Computed values

Formula & Space group & System & measured & Theory & Remark & Result \\
\hline
Zr2CrZn3 & R-3m & - & - & MACE-MPA-0 (machine-learned potential) & - & c44 58.09 GPa; ω_max(Γ) of the simulation cell 240.6 cm^-1; Poisson's ratio νH in the Hill approximation 0.301; longitudinal sound velocity vl (polycrystalline) 4.573 km s⁻¹; vt (polycrystal) 2.440 km s⁻¹; elastic-constant Debye temperature TD 318.3 K \\
Au8Sn & I4/mmm & on the lattice of Pt8Sn & - & PET-OMat-S (machine-learned potential) & without LO-TO splitting & highest optical phonon frequency at Γ 175 cm^-1 \\
pyrophanite (TiMnO3) & - & - & volume 10.89 Å³/atom (diffraction) & HSE06 & not the ground state & volume 10.8 Å3/atom \\
trigonal In2BNAs2 & P3m1 & - & - & PBEsol & - & volume 18.7 Å3/atom \\
trigonal CdHg4Zn3Te8 & P3m1 & - & - & r2SCAN & without LO-TO splitting & highest optical phonon frequency at Γ 185 cm^-1 \\
trigonal Mg3Cd3Se2Te4 & P3m1 & (0001) plane strained biaxially by +1%, remaining dimensions unchanged & - & PBEsol & - & lowest ω_opt(Γ) (< 0 if imaginary) 20.76 cm^-1 \\
rhombohedral AuInO2 & R-3m & - & - & RPA@r2SCAN & - & enthalpy of formation -1.16 eV/atom \\
orthorhombic MoSi2C3 & Imm2 & - & - & PBEsol+DMFT & - & maximum dynamically screened moment of a d shell in the paramagnetic state 0.346 μB; largest instantaneous d-shell magnetic moment 1.796 μB; quasiparticle mass enhancement 1.241 \\
tetragonal RbK3Na4S4 & I4mm & shear strain of +5.4% between the [100] and [001] directions & - & SCAN0 & - & calculated Eg^dir 4.489 eV \\
MgHfO3 & R-3 & - & - & r2SCAN & doubtful: two programs disagree under PBEsol & enthalpy of formation -3.41 eV/atom \\
Ba2CuO2F & R-3m & - & - & PBEsol & doubtful & harmonic average of the effective mass of holes over crystal directions 5.095 m₀ \\
tetragonal Ba3Lu2Se6 & I4/mmm & - & - & r2SCAN+D3(BJ)-ATM & without LO-TO splitting & highest optical phonon frequency at Γ 238 cm^-1 \\